[PET-OMat-S (machine-learned potential)] Cd4HgTe5 [R3m]: elastic constant C44 = 11.18 GPa
[DFT (LDA)] KLaCr₂O₆ [P4/mmm], under 2 GPa: density of states within about 0.2 eV of the Fermi level = 0.512 states/eV per atom, spin polarisation near the Fermi level = 98.94 %, largest spin moment on one atom = 2.005 μB
[DFT (LDA)] WMoO6 [P4/mmm] (remark: without LO-TO splitting): top optical phonon = 967 cm-1
[PET-OMat-S (machine-learned potential)] Ni₃Ag₃Sn₂ [Pm], +3% biaxial strain parallel to (001), zero out-of-plane strain: energy relative to the unstrained cell = 17.63 meV/atom, mean in-plane stress, positive in tension = 5.167 GPa
[revPBE] Hf₃Ti₂Ga₃ [P6₃/mcm], (0001) in-plane biaxial strain of -1.2% (remark: doubtful: the average over energy may be far from the value at the Fermi level itself, and can even change the other way): density of states within about 0.4 eV of the Fermi level = 0.825 states/eV per atom
[HSEsol] LiAgO [I4/mmm], relaxed from I4/mmm: theoretical smallest direct gap = 2.902 eV
[PBE+U] SrAl₂ZrO₆ [Imm2]: mean electron mass = 1.28 m_e
[SevenNet-l3i5+D3(BJ) (machine-learned potential)] Cu₂InAlO₄ [Imm2], (100) in-plane biaxial strain of -3%: energy relative to the unstrained cell = 26.22 meV/atom, mean in-plane stress, positive in tension = -12.11 GPa
[DFT (LDA)] 2H-SnS₂: theoretical smallest direct gap = 1.217 eV; vs observed: smallest direct gap 2.88 eV (optical measurement)
[DFT-PBEsol] hexagonal diamond Si [P6₃/mmc] (remark: doubtful: the gap is so narrow that the bands may be inverted): hole mass (harmonic mean over directions) = 0.263 m_e; vs observed: Si (diamond, Fd-3m): hole mass 0.52 m_e (300 K)
[DFT-PBE] TiRu [Pm-3m], on the lattice of ZrRu: elastic constant C44 = 42.88 GPa, Drude plasma energy (mean over directions) = 3.674 eV, resistivity times mean free path, ρλ (mean over directions) = 21.34 10⁻¹⁶ Ω m², Poisson's ratio (Hill average) = 0.218, longitudinal speed of sound in a polycrystal = 4.864 km/s, transverse speed of sound in a polycrystal = 2.919 km/s
[GFN1-xTB (tight binding)] hcp Cu [P6₃/mmc], +1.6% biaxial strain parallel to (0001), zero out-of-plane strain: energy relative to the unstrained cell = 3.493 meV/atom, mean in-plane stress, positive in tension = 2.386 GPa
[DFT-PBEsol] Cs2Ag2TiTe4 [P42/mcm]: bulk modulus = 22 GPa
[DFT-PBEsol] InB2P2As [I-4m2]: volume = 16.1 Å³/atom
[PET-OMat-S (machine-learned potential)] Sr₂HfMnO₆ [P4/mmm], [001] axis strained uniaxially by -3% (remark: not the ground state): volume = 12.8 Å³/atom
[DFT-PBE] HfSi₇C₈ [P3m1]: energy of formation = -0.19 eV/atom